Calculated properties

| compound | symmetry | system | functional | remark | result | observed |
|---|---|---|---|---|---|---|
| cubic perovskite RbUO3 | - | - | Hartree-Fock | - | maximum local spin moment 0.908 μ_B | ordered moment = 0.2 μB (for U, low-temperature neutron powder diffraction) |
| rhombohedral Pb3SnO6(11-20) surface | R-3 | t_film = 8.9 Å | HSEsol | doubtful: the cells may differ in a second way, such as a distortion that only some of them made, so their differences needn't come from the stated change | electron affinity χ 4.08 eV | - |
| trigonal TiV2MoN4 | P3m1 | neutral vacancy on the molybdenum sublattice, 32 atoms per supercell | GGA-PBEsol | - | electronic DOS in a window of about ±0.4 eV centered on the Fermi energy 0.487 states/eV per atom | - |
| hexagonal Y2CS(11-20) surface | P6_3/mmc | t_film = 3.7 Å | LDA | - | E_vac − E_VBM 3.61 eV | - |